Calculated properties

## Sr₂H₂BrCl (No. 99)
PET-OMat-S (machine-learned potential) results
average volume per atom: 21.3 Å³ per atom

## chalcopyrite MgSnAs₂
PET-OMat-S (machine-learned potential) results
average volume per atom: 28.6 Å³ per atom

## ordered Cd₀.₆Hg₀.₄Se (No. 119)
Stillinger-Weber (force field) results
average volume per atom: 27.9 Å³ per atom

## alpha-CsPbI₃ (No. 221)
r²SCAN results
average volume per atom: 51.2 Å³ per atom
observed: CsPbI3 (Pnma): volume 44.39 Å³/atom (293 K, diffraction)

## ordered GaTe₀.₅Se₀.₂₅S₀.₂₅ (No. 8)
MACE-MPA-0+D3(BJ) (machine-learned potential) results
average volume per atom: 26.3 Å³ per atom

## InBN₂ (No. 115)
GGA-PBEsol results
average volume per atom: 9.9 Å³ per atom

## HfRe₂ (No. 194)
GGA-PBEsol results
average volume per atom: 16.9 Å³ per atom

## ordered InAs₀.₂₅P₀.₇₅ (No. 215)
GGA-PBE results
average volume per atom: 27.4 Å³ per atom

## orthorhombic LaScO₃ (No. 62)
GGA-PBEsol results
average volume per atom: 13.1 Å³ per atom
observed: volume 13.31 Å³/atom (diffraction)

## GeBiSbTe4 (C2/m)
r²SCAN results
average volume per atom: 30.8 Å³ per atom

## wurtzite AlAs (P63mc)
PET-OMat-S (machine-learned potential) results
average volume per atom: 23.6 Å³ per atom
observed: AlAs (F-43m): volume 22.67 Å³/atom (diffraction)

## Zn2SeTe (P3m1)
GGA-PBEsol results
average volume per atom: 25.1 Å³ per atom

## fluorite-type CoSi₂
GGA-PBEsol results
average volume per atom: 12.5 Å³ per atom
observed: volume 12.87 Å³/atom (diffraction)

## Li4WO4 (I4/m)
GGA-PBE results
average volume per atom: 10.5 Å³ per atom

## ordered Zr₀.₂₅Hf₀.₅Ti₀.₂₅O₂ (No. 2)
GGA-PBE results
average volume per atom: 12.3 Å³ per atom

## PtNi₃ (No. 15)
PET-OMat-S (machine-learned potential) results
average volume per atom: 12.2 Å³ per atom

## Nb₂Cr₂CN (No. 11)
GGA-PBEsol results
average volume per atom: 11.1 Å³ per atom

## SnTaVS₆ (No. 149)
PBE+D3(BJ) results
average volume per atom: 19.8 Å³ per atom

## HfZrSiGeO8 (I-4m2)
SevenNet-l3i5+D3(BJ) (machine-learned potential) results
average volume per atom: 11.4 Å³ per atom

## rhombohedral K2Sn2O3 (R-3m)
PBE+D3(BJ) results
average volume per atom: 21.2 Å³ per atom
observed: volume 21.28 Å³/atom (diffraction)

## NbW₂MoSi₈ (No. 65)
PET-OMat-S (machine-learned potential) results
average volume per atom: 13.9 Å³ per atom

## rock-salt SnTe (No. 225)
PET-OMat-S (machine-learned potential) results
average volume per atom: 32.8 Å³ per atom
observed: volume 31.11 Å³/atom (diffraction)

## zinc-blende GaSb (No. 216)
GGA-PBE results
average volume per atom: 30.0 Å³ per atom

## LaRu₃B₂ (No. 191)
PET-MAD-S 1.6 (machine-learned potential) results
average volume per atom: 13.6 Å³ per atom
observed: volume 13.63 Å³/atom (diffraction)